Simulation summary

| crystal | space group | system | experimental value | theory | remark | result |
|---|---|---|---|---|---|---|
| Sc3BiSeTe5 | Cm | - | - | HSE06+D3(BJ)-ATM | - | calculated energy band gap 1.08 eV |
| LiAgCSe3 | Cc | - | - | MACE-MPA-0 (machine-learned potential) | - | average volume per atom 22.6 Å³/atom |
| wurtzite aluminum arsenide | - | - | AlAs (phase not stated): band gap = 2.24 eV (4 K) | LDA | - | calculated energy band gap 1.61 eV |
| CaSbCl | Fmmm | - | - | PBE | - | mass per unit volume 3.895 g/cm3; mean NN distance 2.844 Å; unit cell dimension a 6.736 Å; unit-cell parameter b 8.591 Å; c-axis lattice parameter 11.63 Å; average Cl-site bond length (4 nearest neighbors) 2.820 Å |
| Heusler TiMnCo2 | - | - | - | SevenNet-l3i5 (machine-learned potential) | - | average volume per atom 12.5 Å³/atom |
| MnEuSe2 | Pnma | - | - | PBE+U | - | average volume per atom 29.2 Å³/atom |
| NbCrNaS4 | P2/m | - | - | PET-OMat-S (machine-learned potential) | without LO-TO splitting | maximum zone-center phonon frequency (no LO-TO splitting) 373 1/cm |
| hexagonal rhenium diboride | - | uniaxial [1-100] strain of +2% | - | r2SCAN | without LO-TO splitting | maximum zone-center phonon frequency (no LO-TO splitting) 793 1/cm |
| PdCo2 | I4/mmm | - | - | PBE | - | DOS within ~0.2 eV of EF 0.925 states/eV per atom; average electron speed at the Fermi level 3.532 10⁵ m/s; spin polarization near the Fermi level -63.82 %; maximum spin magnetic moment on a single atom 1.760 μB; intraband plasma frequency ωp (isotropic average) 6.188 eV; bare in-plane plasma frequency ωp,ab 6.582 eV |
| MoTaS4 | P-6m2 | (0001) plane strained biaxially by +2.4% | - | PBE+D3(BJ) | - | average volume per atom 18.8 Å³/atom |
| magnesium chromite | I41/amd | - | - | PBEsol | - | CBM effective mass 0.92 m₀ |
| Th3Si2 | P4/mbm | (100) plane strained biaxially by -2% | unstrained Th3Si2 (P4/mbm): volume = 25.50 Å³/atom (diffraction) | PBEsol | - | average volume per atom 24.1 Å³/atom |
| Hf2SnSiO8 | I-4m2 | - | - | PBEsol | - | average volume per atom 11.8 Å³/atom |
| In2AsBi | P-4m2 | - | - | LDA | - | DOS within ~0.2 eV of EF 0.441 states/eV per atom; average electron speed at the Fermi level 9.414 10⁵ m/s |
| LiSbNF | R3m | - | - | PBE+D3(BJ) | - | calculated energy band gap 1.38 eV |
| Ga2InP3 | Imm2 | at p = 1 GPa | - | GFN1-xTB (tight binding) | - | bulk modulus K 77 GPa |
| CoRh | P3m1 | - | - | PBE | not the ground state | Drude plasma energy ħω_p along the c axis 3.962 eV; bulk resistivity × MFP, directional mean 6.321 10⁻¹⁶ Ω m²; ρλ figure of merit for basal-plane transport 5.285 10⁻¹⁶ Ω m²; product of resistivity and electron mean free path along the c direction 10.40 10⁻¹⁶ Ω m² |
| 2H-WSe2 | P63/mmc | +2.4% biaxial strain in the (0001) plane | unstrained WSe2 (P63/mmc): volume = 20.15 Å³/atom (diffraction) | r²SCAN+rVV10 | - | average volume per atom 21.4 Å³/atom |
| SnMgSTe | P4/mmm | - | - | PBE | - | DOS within ~0.2 eV of EF 0.094 states/eV per atom |
| YAlN2 | P4/mmm | on the lattice of ScAlN2 | - | PBEsol | - | mean NN distance 2.146 Å; average Y-site bond length (6 nearest neighbors) 2.149 Å |
| Ti2CaSrO6 | I-42m | (001) plane strained biaxially by -2.4% | - | HSE06 | - | calculated energy band gap 3.77 eV |
| NiPdSi2 | P21/m | - | - | LDA | - | calculated energy band gap 0.00 eV |
| AlBN2 | P3m1 | (0001) plane strained biaxially by -3.6% | - | WC | - | average volume per atom 7.8 Å³/atom |
| IrMn3 | P63/mmc | (10-10) plane strained biaxially by +2.4% | - | PET-OMAD-S (machine-learned potential) | - | average volume per atom 11.6 Å³/atom |
| MoWTaN3 | P3m1 | - | - | PBEsol | doubtful: it includes the strain energy of another functional's geometry | ΔHf -0.68 eV atom⁻¹ |
| Au5CuSn2 | Pmm2 | - | - | PBE | - | ΔHf -0.05 eV atom⁻¹ |
| hafnium disulfide | Pca21 | - | - | r2SCAN | - | CBM effective mass 0.83 m₀ |
| Sr2HfTiO6 | Amm2 | -2% biaxial strain in the (001) plane | - | SevenNet-0 (machine-learned potential) | - | E_strain 10.37 meV atom⁻¹; mean in-plane stress σ∥ (positive = tensile) -6.347 GPa |
| wurtzite ZnS | P63mc | - | ZnS (cubic, F-43m): static permittivity = 8.37 (single crystal, 298 K) | PBE | - | total (electronic + ionic) dielectric constant 9.2 |
| Re2YSiC | Cmcm | - | - | PBE | - | average volume per atom 15.8 Å³/atom |
| orthorhombic ZnSiN2 | Pna21 | - | - | PBEsol | - | CBM effective mass 0.33 m₀ |
| HfSeTe | P-3m1 | - | - | PBE+D3(BJ) | - | average volume per atom 26.6 Å³/atom |